Calculated properties

Crystal; Symmetry; Case; Theory; Remark; Calculated direct band gap [eV]; experimental value
α-KNO3; Pnma; -; HSE; -; 5.12; -
cubic VO; -; structure optimized with r2SCAN+U; r2SCANh; -; 3.29; -
In2Te3; Imm2; cell and ions relaxed in r2SCAN+rVV10; evGW0; -; 1.27; In2Te3 (F-43m): smallest direct gap = 1.14 eV (298 K)
CsCuZrS3; Cmcm; -; r2SCAN+rVV10; -; 0.84; band gap = 1.42 eV (diffuse reflectance)
Sb2O5; C2/c; -; r²SCAN; -; 1.43; -
Tl2O3; Ia-3; on the r2SCAN structure; HSE06 with spin-orbit coupling; -; 0.22; band gap = 1.4 eV
Ba2B10O17; P-1; based on the r2SCAN crystal structure; G₀W₀@r2SCAN, plus r2SCAN's shift by spin-orbit coupling; -; 9.11; -
Yb2CdS4 thiospinel; -; based on the r2SCAN crystal structure; HSE; -; 2.13; optical gap = 2.5 eV (spinel, approximate, optical absorption)
HgCl; I4/mmm; cell and ions relaxed in r2SCAN+rVV10; HSE06 with spin-orbit coupling; -; 3.98; -
NaInO2; R-3m; based on the r2SCAN crystal structure; evGW0; -; 4.51; band gap = 3.9 eV (rhombohedral delafossite, powder, diffuse reflectance spectroscopy)
LiBa4Ga5Se12; P-42_1c; cell and ions relaxed in r2SCAN+rVV10; an optimally tuned hybrid with spin-orbit coupling; -; 3.51; -
LiLuF4; I4_1/a; -; LAK; -; 7.95; band gap = 10.4 eV (scheelite, single crystal)
Fe2BP3O12; P6_3/m; -; B3LYP; -; 4.08; -
SrCu2O2; I41/amd; -; PBE0; -; 3.91; band gap = 3.2 eV (p-type)
Cu2ZnSnSe4; I-42m; on the r2SCAN structure; GLLB-SC; -; 0.24; Cu2ZnSnSe4 (tetragonal (kesterite or stannite), I-4): band gap = 0.95 eV (300 K, spectroscopic ellipsometry)
monoclinic GaTe; C2/m; on the r2SCAN+rVV10 structure; HISS; -; 1.94; band gap = 1.8 eV (layered, 0 K)
Nb3Se5Cl7; P2_1/m; -; revPBE+D3; -; 0.88; band gap = 1.49 eV (monoclinic, 300 K)
Ba2V2Te2O11; P21/m; on the r2SCAN structure; mBJ; -; 3.70; -
rutile MnF2; P42/mnm; on the r2SCAN+U structure; G₀W₀@r2SCAN; -; 6.10; band gap = 9.0 eV (rutile)
BaY2ZnO5; Pnma; -; BLYP; -; 3.25; -
NiCr2O4; Fd-3m; -; HSE06+D3; D3 may have made this false; 3.55; optical gap = 1.8 eV (spinel, ceramic, 298 K, direct-transition plot, UV-Vis absorption)
perovskite BaZrS3; -; -; HSE; -; 1.82; band gap = 1.92 eV (single crystal, 295 K, band-to-band photoluminescence)
ZnSb2O6; P42/mnm; -; rev-vdW-DF2; -; 0.67; band gap = 3.38 eV (tri-rutile, single crystal, optical absorption)
alpha-Bi2O3; -; based on the r2SCAN crystal structure; LC-ωPBE; -; 8.32; Bi2O3 (β, tetragonal, P-421c): band gap = 2.58 eV
Cs2CdSn3Se8; P2_12_12_1; cell and ions relaxed in r2SCAN+rVV10; G₀W₀@r2SCAN; -; 2.46; band gap = 2.16 eV (orthorhombic)
RbSn2Br5; I4/mcm; cell and ions relaxed in r2SCAN+rVV10; B3LYP; -; 3.70; band gap = 3.08 eV (powder, diffuse reflectance)
dimorphite (As4S3); Pnma; -; MS2; -; 2.55; -
La4InSbS9; P41212; -; r2SCANh; -; 3.27; optical gap = 2.07 eV
rock-salt YbS; Fm-3m; on the r2SCAN structure; HISS; -; 1.42; -
B1 LiCl; -; based on the r2SCAN crystal structure; r2SCANh; -; 7.99; band gap = 9.4 eV (rock salt, mostly low-temperature values)
nantokite (CuCl); -; based on the r2SCAN crystal structure; DD-r2SCANH with spin-orbit coupling; -; 3.05; band gap = 3.4 eV
ThOSe; P4/nmm; based on the r2SCAN crystal structure; HISS; -; 2.01; band gap = 1.65 eV (single crystal, single-crystal optical absorption)